Calculated properties

O1-NiO2 in P-3m1, +3% uniaxial strain along [0001] by optB86b-vdW (remark: doubtful: it relaxed to a cell whose proportions differ from the given one's by over 8%) → volume per atom 10.1 Å³/atom
Al2B2P3Sb in P3m1 by r2SCAN+SOC → volume per atom 17.6 Å³/atom
Fe2Co3Ga intermetallic in P-3m1, +3% isotropic strain within the (0001) plane by TM → N(E) within ~0.4 eV of E_F 0.388 states/eV per atom, near-E_F spin polarization -6.96 %, largest on-site spin moment 2.874 Bohr magnetons
LiSmCu2P2 in P-3m1 by PET-OMat-S (machine-learned potential) → E_form -0.82 eV per atom
HgMg2Te3 in Imm2 by MN15 → theoretical band-gap energy 2.93 eV
ordered Cs0.5Rb0.5O in C2/c, in the CsKO2 lattice by HLE17 (remark: doubtful) → electron effective mass m* 1.24 m_e
La2Mg2Sb2C in I4/mmm by r2SCAN → bulk modulus K 58 GPa
barium vanadium cobalt phosphide (BaVCoP2) in I-4m2, 6 GPa by PBEsol → N(E) within ~0.2 eV of E_F 0.887 states/eV per atom, near-E_F spin polarization 25.26 %, largest on-site spin moment 0.279 Bohr magnetons
V5Mo2 intermetallic in I4/mmm by r2SCAN → theoretical band-gap energy 0.00 eV
C34H20F4O2 in P-1 by HSE06+D3(BJ) → volume per atom 10.0 Å³/atom [experiment: volume = 10.09 Å³/atom (93 K, diffraction)]
Sc3CoAg2 intermetallic in Cmmm, ε_biax = +2.4% in the (001) plane, all other strains zero by r2SCAN → mean NN distance 2.806 Å, shortest Sc–X distance (X in the first shell) 2.700 Å, longest Sc bond length in the first coordination shell 3.631 Å
Au2Ag3 in I4/mmm by SevenNet-l3i5 (machine-learned potential) (remark: without LO-TO splitting) → highest optical phonon frequency at Γ 147 cm⁻¹
aluminum hafnium oxide (Al2Hf2O7) in C2/m by PBEsol → lowest zone-centre optic mode frequency (negative when imaginary) -107.6 cm⁻¹, mean high-frequency relative permittivity 3.918, n_avg (long-wavelength limit, mean over directions) 1.979
gallium yttrium nitride (Ga4Y3N7) in R3m by r2SCAN → volume per atom 14.2 Å³/atom
La3Li2Sn2 intermetallic in Immm by AM05 → theoretical band-gap energy 0.00 eV
Cr7Ru intermetallic in I4/mmm by MACE-MPA-0 (machine-learned potential) → volume per atom 12.1 Å³/atom